Simulation summary

Compound & Symmetry & System & Theory & Remark & Result & experiment \\
\hline
tetragonal NiPt2Y & P4/mmm, no. 123 & - & DFT (r2SCAN) & - & C12 119.4 GPa; C13 135.6 GPa; C33 252.6 GPa; C44 84.14 GPa; maximum local spin moment 0.480 μB; Poisson's ratio from the Hill-averaged bulk and shear moduli 0.309 & - \\
half-Heusler BiErNi & F-43m, no. 216 & - & DFT (r2SCAN) & - & C12 40.20 GPa; C44 45.97 GPa; maximum local spin moment 2.919 μB; Poisson's ratio from the Hill-averaged bulk and shear moduli 0.240; longitudinal wave speed c_L in a polycrystal 3.794 km/s; polycrystalline shear wave velocity 2.218 km/s & - \\
tetragonal FeIrZr2 & P4/mmm, no. 123 & - & DFT (PBEsol) & - & C12 139.0 GPa; C13 156.6 GPa; C33 245.4 GPa; C44 59.77 GPa; maximum local spin moment 1.189 μB; orbital part of the moment on the most strongly magnetic element 0.019 μB & - \\
rhombohedral FePt3 & R-3m, no. 166 & at the lattice parameters of MoPt3 & DFT (PBEsol) & - & C12 141.9 GPa; C13 126.8 GPa; C33 296.4 GPa; C44 43.35 GPa; maximum local spin moment 3.033 μB; Poisson's ratio from the Hill-averaged bulk and shear moduli 0.340 & unstrained FePt3 (Pm-3m): ordered moment 3.3 μB (for Fe, neutron diffraction) \\
cubic Ni3Ru & Pm-3m, no. 221 & at the lattice parameters of RuPd3 & DFT (r2SCAN) & - & C12 34.70 GPa; C44 49.12 GPa; maximum local spin moment 2.221 μB; Poisson's ratio from the Hill-averaged bulk and shear moduli 0.204; longitudinal wave speed c_L in a polycrystal 3.866 km/s; polycrystalline shear wave velocity 2.358 km/s & - \\
tetragonal FeGe2Mn & P4/mmm, no. 123 & at the lattice parameters of MnFeSi2 & DFT (PBEsol) & - & C12 287.5 GPa; C13 276.8 GPa; C33 532.9 GPa; C44 114.3 GPa; maximum local spin moment 0.392 μB; Poisson's ratio from the Hill-averaged bulk and shear moduli 0.350 & - \\
TiNiCo2 & P4/mmm & on the lattice of TiRhCo2 & DFT (PBEsol) & - & C12 126.2 GPa; C13 121.0 GPa; C33 225.2 GPa; C44 122.4 GPa; maximum local spin moment 1.001 μB; Poisson's ratio from the Hill-averaged bulk and shear moduli 0.266 & - \\
tetragonal MnNiZn2 & I4/mmm, no. 139 & under 3 GPa pressure & DFT (PBEsol) & - & C12 99.35 GPa; C13 147.2 GPa; C33 165.8 GPa; C44 123.5 GPa; maximum local spin moment 3.193 μB; Poisson's ratio from the Hill-averaged bulk and shear moduli 0.326 & - \\
cubic Cu3Mn & Pm-3m, no. 221 & - & DFT (PBEsol) & not the ground state & C12 129.8 GPa; C44 90.94 GPa; maximum local spin moment 3.561 μB; Poisson's ratio from the Hill-averaged bulk and shear moduli 0.335; longitudinal wave speed c_L in a polycrystal 5.077 km/s; polycrystalline shear wave velocity 2.529 km/s & - \\
tetragonal CoFeTi2 & P4/mmm, no. 123 & - & DFT (PBEsol) & - & C12 140.6 GPa; C13 146.3 GPa; C33 230.7 GPa; C44 68.31 GPa; maximum local spin moment 0.578 μB; magneto-crystalline anisotropy energy per atom (positive values indicate an easy axis) 0.002 meV per atom & - \\
tetragonal CoGeMn & I4mm, no. 107 & - & DFT (PBEsol) & - & C12 112.3 GPa; C13 167.8 GPa; C33 234.1 GPa; C44 94.77 GPa; maximum local spin moment 2.103 μB; Poisson's ratio from the Hill-averaged bulk and shear moduli 0.338 & CoGeMn (hexagonal Ni2In-type, P63/mmc): ordered moment 2.4 μB (for Mn, NMR) \\
cubic MnRhTe & F-43m, no. 216 & - & DFT (PBEsol) & - & C12 114.5 GPa; C44 34.26 GPa; maximum local spin moment 3.724 μB; Poisson's ratio from the Hill-averaged bulk and shear moduli 0.398; longitudinal wave speed c_L in a polycrystal 4.417 km/s; polycrystalline shear wave velocity 1.819 km/s & - \\
tetragonal FeGaPd2 & P4/mmm, no. 123 & - & DFT-LDA & - & C12 178.2 GPa; C13 170.0 GPa; C33 261.9 GPa; C44 75.97 GPa; maximum local spin moment 2.772 μB; orbital part of the moment on the most strongly magnetic element 0.125 μB & - \\
trigonal Fe2Ga & P-3m1, no. 164 & - & DFT (r2SCAN) & - & C12 111.1 GPa; C13 71.46 GPa; C33 320.1 GPa; C44 68.18 GPa; maximum local spin moment 2.641 μB; Poisson's ratio from the Hill-averaged bulk and shear moduli 0.309 & - \\
cubic Co2InMn & Fm-3m, no. 225 & at the lattice parameters of MnCo2Al & DFT (r2SCAN) & - & C12 265.1 GPa; C44 187.0 GPa; maximum local spin moment 3.004 μB; Poisson's ratio from the Hill-averaged bulk and shear moduli 0.326; longitudinal wave speed c_L in a polycrystal 6.678 km/s; polycrystalline shear wave velocity 3.397 km/s & - \\
NaCl-type BiPu & - & - & DFT-LDA & - & C12 5.13 GPa; C44 12.15 GPa; maximum local spin moment 4.880 μB; Poisson's ratio from the Hill-averaged bulk and shear moduli 0.292; longitudinal wave speed c_L in a polycrystal 2.858 km/s; polycrystalline shear wave velocity 1.550 km/s & ordered moment 0.5 μB (for Pu) \\